Calculated properties

Compound	Space group	Case	Functional	Remark	Result	measured
PuIr3B2	P6/mmm	+0.8% biaxial strain in the (0001) plane	PBEsol	-	DOS near EF (about ±0.2 eV) 1.042 states/eV per atom; spin polarization ratio near the Fermi energy 89.85 %; maximum local spin moment 4.805 μ_B; energy relative to the unstrained structure 2.301 meV per atom; average in-plane normal stress (+ tensile, − compressive) 3.481 GPa	-
Na2PdF3Cl	Amm2	-	r2SCAN	doubtful	mh* (harmonic average over directions) 1.145 m_0	-
Pd2CoSn	F-43m	-	PBEsol+SOC	-	magnetization M 0.31 μ_B/atom	-
NpAsTe	P4/nmm	-	WC	-	DOS near EF (about ±0.2 eV) 2.520 states/eV per atom; spin polarization ratio near the Fermi energy 92.09 %; maximum local spin moment 3.454 μ_B	-
molybdenum(IV) oxide (MoO2)	Pa-3	-	PBEsol	-	magnetization M 0.61 μ_B/atom	-
AgGaSeSO8	C2/m	ordered, space group C2/m, 100% unlike pairs	HSE06	-	strong optical absorption onset E_onset at 10 μm⁻¹ 6.321 eV; spectral reflectance at 589 nm 7.125 %; index of refraction at 589 nm 1.728; k at 589 nm 0.000; index of refraction at 193 nm 1.990; k at 193 nm 0.173	-
VMoB	Cmcm	-	r2SCAN	-	mean atomic volume 11.3 Å3/atom	-
Ti4Au	Fmmm	-	PBEsol	doubtful: it relaxed to a cell whose proportions differ from the given one's by over 8%	DOS near EF (about ±0.2 eV) 1.267 states/eV per atom	-
BaCoNi3O8	R-3m	-	HSE06	-	computed bandgap 0.00 eV	-
NbFeAs	P-62m	-	HSE06	not the ground state	DOS near EF (about ±0.2 eV) 0.364 states/eV per atom; spin polarization ratio near the Fermi energy -1.12 %; maximum local spin moment 2.666 μ_B	-
CoGeO3	R32	-	r2SCAN	-	magnetization M 0.60 μ_B/atom	-
CrS	P63/mmc	-	LDA	not the ground state; doubtful: it relaxed to a cell whose proportions differ from the given one's by over 8%	mean atomic volume 12.0 Å3/atom	volume = 14.81 Å³/atom (diffraction)
Y2Sc2BiS3	Cmmm	-	HSE06	-	E_form -1.76 eV atom⁻¹	-
Li3PrBi2	P-3m1	-	PBEsol	-	magnetization M 0.34 μ_B/atom	-
C24H16F4I2N2	P-1	+2.4% uniaxial strain along [010], other dimensions held	PET-OMat-S+D3(BJ) (machine-learned potential)	-	energy relative to the unstrained structure 0.412 meV per atom; uniaxial tensile stress (negative in compression) 0.377 GPa	-
KGeO	I4/mmm	-	MACE-MPA-0 (machine-learned potential)	-	mean atomic volume 23.2 Å3/atom	-